Calculated properties

KPtO6I (P312), +0.75% biaxial strain in the (11-20) plane | DFT-LDA | volume per atom: 15.1 A^3/atom
CeHCl2 (P63/mmc) | rVV10 | formation enthalpy: -1.89 eV per atom
CsKPdC2 (P3m1, no. 156) | DFT-LDA | formation enthalpy: 0.07 eV per atom
BeAg2SnTe3Se (P1, no. 1) | r2SCAN meta-GGA | minimum optical phonon frequency ω_min at the Γ point (imaginary modes negative): 30.44 cm⁻¹
Ba2NCl (R-3m, no. 166) | DFT (PBEsol) (remark: doubtful) | one-third of the trace of the high-frequency dielectric tensor: 5.269 | orientationally averaged refractive index in the long-wavelength limit: 2.296
NaZrS2 (R-3m, no. 166) | r²SCAN+SOC | computed Eg: 0.00 eV
Sc2AgSn (Fm-3m) | PET-OMAD-S (machine-learned potential) | Hill-averaged shear modulus GH: 27.70 GPa | Hill Young's modulus EH: 74.59 GPa | elastic stiffness coefficient c11: 93.82 GPa | elastic stiffness coefficient c12: 74.42 GPa | elastic stiffness coefficient c44: 54.04 GPa | polycrystalline Poisson's ratio ν (Hill average): 0.346
BaGeS2 (Pm, no. 6) | PBEsol+D3 | effective mass of electrons: 0.63 m0
tetragonal HfO2, -1% strain applied along the [110] axis | DFT (PBEsol) | E_strained − E_unstrained: 1.540 meV atom⁻¹ | σ_uniaxial (tensile > 0): -4.504 GPa
Zn2Sn2As3Sb (C2, no. 5), -0.8% isotropic strain within the (001) plane | r2SCAN meta-GGA | lattice constant a: 13.28 Å | lattice constant b: 5.928 Å | c: 6.013 Å | ρ: 5.596 g/cm^3 | mean nearest-neighbor separation: 2.519 Å | shortest center-to-vertex distance in the Zn coordination polyhedron: 2.458 Å
Zn3SO2 (Pm, no. 6) | DFT (PBEsol) | max. Γ phonon freq. (computed cell): 521.3 cm⁻¹ | mixing enthalpy with respect to R3m ZnO and R3m ZnS: 92.84 meV atom⁻¹
Sr3PCl3 (Pm-3m, no. 221), cell parameters taken from Ca3PCl3 | HSE06 hybrid DFT | computed Eg: 1.92 eV
Al3As2Sb (P3m1) | DFT (PBEsol) | formation enthalpy: -0.30 eV per atom
Fr2MoOBr5 (I4mm, no. 107), cell parameters taken from Fr2MoOCl5 | HISS | computed Eg: 3.07 eV
YSeCl (F-43m, no. 216) | SevenNet-0+D3(BJ) (machine-learned potential) | Hill-averaged shear modulus GH: 16.68 GPa | Hill Young's modulus EH: 46.64 GPa | elastic stiffness coefficient c11: 147.2 GPa | elastic stiffness coefficient c12: 40.41 GPa | elastic stiffness coefficient c44: 5.57 GPa | polycrystalline Poisson's ratio ν (Hill average): 0.398
RbNa2H3 (Immm), +0.75% uniaxial strain along [001] | HSE06 hybrid DFT | maximum first-shell Na–neighbour separation r_max: 2.384 Å | mean transverse normal strain: -0.155 %
AgCuAl (P-3m1, no. 164) | HSE06 hybrid DFT | minimum optical phonon frequency ω_min at the Γ point (imaginary modes negative): 70.50 cm⁻¹
Ge5SSeTe3 (Cm), -2% biaxial strain in the (001) plane | PET-OMAD-S (machine-learned potential) | minimum optical phonon frequency ω_min at the Γ point (imaginary modes negative): 45.20 cm⁻¹
RhGaS (Pmn21, no. 31) | AM05 | volume per atom: 15.9 A^3/atom
MoAl2Cu (Pmmm) | DFT-LDA | near-Fermi-level density of states (DOS, window half-width ≈ 0.2 eV): 0.547 states/eV per atom | Fermi-surface average of vF: 5.098 10⁵ m/s
Zr4Pd4LiAg3 (Imm2, no. 44) | r2SCAN meta-GGA (remark: doubtful: the cell and its end members may not have kept one structure) | mixing enthalpy with respect to I4mm ZrPdAg and I4mm ZrPdLi: -10.05 meV atom⁻¹
BaSiP2O8 (C2/m, no. 12), pressure: 1.5 GPa | r2SCAN meta-GGA | maximum first-shell Ba–neighbour separation r_max: 2.955 Å | relative volume variation: -1.844 %
BaCa3Te4 (Pm-3m, no. 221) | mTASK | effective mass of electrons: 0.39 m0
Mg3Pd2Ag3 (P-62m, no. 189) | OFR2 (remark: doubtful: it includes the strain energy of another functional's geometry) | formation enthalpy: -0.34 eV per atom
Na2PbCl4 (Cmmm) | PET-OMAD-S (machine-learned potential) | formation enthalpy: -1.52 eV per atom
Al3NAs2 (I-4m2, no. 119), +1.5% isotropic strain within the (001) plane | DFT-LDA | E_strained − E_unstrained: 3.403 meV atom⁻¹ | average in-plane stress (σxx + σyy)/2 (tensile > 0): 2.128 GPa
Ag2CdSiSe4 (I-42m, no. 121), +1% strain applied along the [001] axis | B3LYP+SOC | computed direct gap Eg,dir: 1.485 eV | E_strained − E_unstrained: 0.288 meV atom⁻¹ | σ_uniaxial (tensile > 0): 0.337 GPa
ZrWGe2Si2 (C2/m, no. 12) | DFT (PBEsol) | near-Fermi-level density of states (DOS, window half-width ≈ 0.2 eV): 0.300 states/eV per atom | Hill-averaged shear modulus GH: 118.5 GPa | Hill Young's modulus EH: 282.9 GPa | orientationally averaged unscreened plasma frequency: 4.973 eV | ⟨ρλ⟩ (orientational average): 14.85 10⁻¹⁶ Ω m² | polycrystalline Poisson's ratio ν (Hill average): 0.194
SrPt3P (I4mm, no. 107) | WC | near-Fermi-level density of states (DOS, window half-width ≈ 0.2 eV): 0.710 states/eV per atom
AuIn2 (I4/mcm, no. 140) | r²SCAN+SOC | volume per atom: 22.1 A^3/atom; vs experiment: AuIn2 (Fm-3m): volume = 22.91 Å³/atom (diffraction)
BaRh2Zn3 (P6/mmm, no. 191) | optB88-vdW | near-Fermi-level density of states (DOS, window half-width ≈ 0.2 eV): 0.288 states/eV per atom
LaRuRh2B (P4/mmm, no. 123) | DFT (PBEsol) | volume per atom: 15.0 A^3/atom